First-principles data

We ran HSE on Ni2In-type CaH2 (P6_3/mmc) (initial space group P63/mmc) and found that its average volume per atom is 11 Å^3/atom. Measurements on CaH2 (Pnma) find a volume of 11.98 Å³/atom (diffraction). We ran HSE on Ag7Cu3 (C2/m) and found that its average volume per atom is 16 Å^3/atom. We ran HSE on CaMoSe4 (I4_1/a) and found that its average volume per atom is 28 Å^3/atom. We ran r²SCAN on Pb3Si13 (R3m) and found that its average volume per atom is 23 Å^3/atom.